## brookite TiO2 (010) surface (Pbca), 4.6 Å thick
DFT-PBEsol results
calculated energy band gap: 3.39 eV
expt.: bulk TiO2 (brookite, Pbca): band gap = 3.13 eV

## diamond-cubic Ge (Fd-3m)
DFT-PBE results
lattice parameter along the a axis: 5.768 Å
expt.: a = 5.658 Å (diamond cubic, high purity)

## MgCd2TeS2 (Cc)
PBE+D3(BJ) results
remark: doubtful: it includes the strain energy of another functional's geometry
formation energy referenced to the Imm2 phases of MgCd2S3 and MgCd2Te3: 8.377 meV atom⁻¹

## ordered Ge0.75Si0.25 (11-20) surface (P3m1), 9.9 Å thick hydrogen-passivated film
DFT (LDA) results
calculated energy band gap: 1.17 eV

## BaLi2GeS4 (100) surface (I-42m), 16.7 Å thick
HSE06@PBE results
EA: 3.59 eV

## MgAgAs-type TiPtGe
PET-OMAD-S (machine-learned potential) results
mean atomic volume: 17.3 Å^3/atom

## Pd2Ni5 (C2/m)
DFT (LDA) results
net spin moment: 0.57 μ_B/atom

## MgNi2Ga (Fm-3m), In at the Mg position, 1-in-8 replacement
DFT-r2SCAN results
lattice parameter along the a axis: 5.872 Å
doped-site bond distance d_avg, averaged over the 8 nearest neighbours: 2.561 Å
change in average atomic volume: 1.230 %

## α-quartz SiO2
DFT-PBEsol results
calculated max. energy gap near EF: 5.720 eV
calculated gap between the highest occupied and lowest unoccupied levels: 5.720 eV
expt.: band gap = 8.6 eV (XPS valence edge plus core-level electron energy loss onset)

## Ga3AlIn2N6 (P31m), (10-10) surface, 9.9 Å film
HSE06@PBE results
EA: 3.88 eV

## Ba2SnPbO6 (I4/m), (100) surface, 5.9 Å film
PBE0@PBE results
remark: doubtful: differences from other cells or methods may come from unequal k-meshes, smearings or other settings
calculated minimum vertical band gap: 3.321 eV

## Mo2SSeTe2 (P3m1), neutral S-on-Se antisite (site 1 of 2), 36-atom cell, from the pure elements
DFT (LDA) results
remark: doubtful: it includes the strain energy of another functional's geometry
ΔEf: -0.43 eV

## Al (Fm-3m)
WC results
electronic DOS in a window of about ±0.2 eV centered on the Fermi energy: 0.381 states/eV per atom
mean Fermi velocity ⟨vF⟩: 15.04 10⁵ m/s

## ordered W0.5Mo0.5Se2 (C2/m), free-standing 2D crystal, number of layers: 2
r²SCAN+D3(BJ) results
calculated minimum vertical band gap: 1.522 eV
expt.: bulk W0.5Mo0.5Se2 (alloy, P63/mmc): smallest direct gap = 1.6 eV (80 K, reflectance)

## rhombohedral Bi2Se3 (R-3m), free-standing 2D crystal, 1-layer
r²SCAN+D3(BJ) results
ionization energy: 6.21 eV

## Ge2BiSb3Te8 (Cm), free-standing 2D crystal, 1-layer
DFT-PBEsol results
remark: doubtful: it includes the strain energy of another functional's geometry
enthalpy of formation: -0.08 eV/atom

## Sn2S3Te (Ima2), Ti substituting for Sn (next to 4 S and 2 Te), 1 in 8
DFT-PBE results
remark: doubtful
lattice parameter b: 10.92 Å

## ordered Zr0.5Ti0.5Se2 (P2/m)
DFT-r2SCAN results
remark: doubtful: it includes the strain energy of another functional's geometry
enthalpy of formation: -1.39 eV/atom

## ZrAgZnC2 (100) surface (I-4m2), 6.1 Å thick
revPBE results
work function φ: 3.17 eV

## NbP (I4_1md), neutral Nb-site vacancy, in-plane strain: +1% biaxial, plane: (001), cell size: 36 atoms, μ_P at the P-rich limit
DFT-PBE results
remark: doubtful: it includes the strain energy of another functional's geometry
ΔEf: 2.31 eV

## Mg6SiSnGe (Imm2), (100) surface, 6.9 Å film
PET-MAD-S 1.6 (machine-learned potential) results
E_surf: 0.87 J/m2

## breithauptite (NiSb) (P63/mmc), (11-20) surface, 3.9 Å film
DFT-PBE results
work function φ: 4.21 eV

## Bi3Sb3SeTe8 (P1), neutral Se-on-Te antisite (site 1 of 8), 30-site supercell
PBE+D3 results
calculated gap between the highest occupied and lowest unoccupied levels: 0.119 eV

## In4AlP2As3 (100) surface (C2), 18.7 Å thick
DFT-PBEsol results
ionization energy: 4.45 eV